Calculated properties

formula & symmetry & theory & remark & static relative permittivity & measured \\
\hline
cubic lead fluoride & - & RPBE & - & 59.8 & static permittivity = 29 (fluorite, single crystal, 298 K) \\
cubic lithium iodide & - & PBE+D3 & - & 13.5 & static permittivity = 16.85 \\
ferroelectric lithium niobate & R3c & HSE06 & - & 35.2 & static permittivity = 28 (single crystal, 298 K, component along modulating field) \\
CdCl2-type nickel chloride & - & r2SCAN+D4, with HSE06's ε∞ & - & 5.2 & - \\
Ba3MgNb2O9 (barium magnesium niobate) & P-3m1 & HSE06 & - & 41.8 & static permittivity = 32 (perovskite, ceramic, at about 10 GHz) \\
monoclinic lithium carbonate & - & PBE0 & - & 5.3 & static permittivity = 4.9 (291 K, at 200 kHz) \\
BaZnF4 (barium zinc fluoride) & Cmc2_1 & HSEsol & - & 12.5 & - \\
hexagonal perovskite Ba3MgSb2O9 & - & HSEsol & - & 17.8 & static permittivity = 21.5 (ceramic, at 5.1 GHz) \\
Nd2Ti2O7 (neodymium dititanate) & P2_1 & HSE06 & - & 35.8 & static permittivity = 36.5 ((110) layered perovskite, at microwave frequency) \\
trigonal Se & P3221 & PBEsol & - & 28.0 & static permittivity = 8.5 (trigonal) \\
wurtzite BeO & P63mc & HSEsol & - & 6.8 & static permittivity = 6.8 (ceramic) \\
BiMg2VO6 & Pnma & HSE06 & - & 11.7 & - \\
Mg4Nb2O9 & P-3c1 & PBEsol & - & 13.8 & static permittivity = 11 (ceramic, at microwave frequency) \\
scheelite-type lithium gadolinium fluoride & - & revPBE & - & 9.7 & - \\
cryolite (sodium hexafluoroaluminate) & - & PBE & - & 7.3 & static permittivity = 6 (bulk value) \\
β-gallium(II) sulfide & P6_3/mmc & PBE & - & 7.4 & static permittivity = 8.63 (average over crystal directions) \\
hexagonal lithium iodate & - & revPBE+D3 & - & 8.7 & static permittivity = 6.6 (for longitudinal-wave transducer element) \\
zinc-blende GaSb & F-43m & HSE06+D3 & - & 14.2 & static permittivity = 15 (listed only as dielectric constant) \\
chalcopyrite copper gallium sulfide & - & HSEsol & - & 8.7 & static permittivity = 7.6 \\
triclinic thallium antimony sulfide & - & LDA & - & 46.3 & static permittivity = 11.891 (300 K) \\
X2-yttrium orthosilicate & C2/c & HSE06+D3 & - & 10.7 & static permittivity = 10.39 (monoclinic, single crystal, along b, 296 K, multi-mode whispering gallery microwave resonator) \\
double perovskite barium zinc tungstate & - & revPBE & - & 53.1 & static permittivity = 28.1 (ceramic, at 8 GHz, sintered at 1340 C) \\
ZnMoO4 (zinc molybdate) & P-1 & PBE+D3 & D3 may have made this false & 9.1 & static permittivity = 8.67 (ceramic, microwave frequency) \\
NaV2O5 & Pmmn & PBE+D3 & - & 11.9 & static permittivity = 15 (single crystal, along b, far-infrared interference fringes at 1.2 THz) \\
perovskite RbMnF3 & Pm-3m & HSE06+D3 & - & 8.0 & static permittivity = 7.1 (single crystal, infrared reflectivity at room temperature) \\
ceria (CeO2) & Fm-3m & PBEsol & - & 28.7 & static permittivity = 23 (microwave dielectric resonator) \\
hedenbergite (CaFeSi2O6) & - & PBEsol & - & 11.2 & static permittivity = 9 (hedenbergite) \\
zinc-blende indium arsenide & F-43m & HSE06 & - & 15.2 & static permittivity = 14.9 \\
Li2GeO3 & Cmc21 & r2SCAN+rVV10 & - & 6.3 & static permittivity = 9.5 (single crystal, SAW substrate) \\
wolframite nickel tungstate & - & B3LYP & - & 15.8 & static permittivity = 13.3 (wolframite, ceramic, at microwave frequency) \\
SrGa2O4 (strontium gallate) & P2_1/c & r2SCAN0 & - & 9.3 & static permittivity = 9.2 (ceramic, microwave frequency, sintered at 1275 C) \\
double perovskite Ba2CoWO6 & - & revPBE & - & 35.8 & Ba(Co0.5W0.5)O3 (alloy, Fm-3m): static permittivity = 19 (ceramic, microwave frequency) \\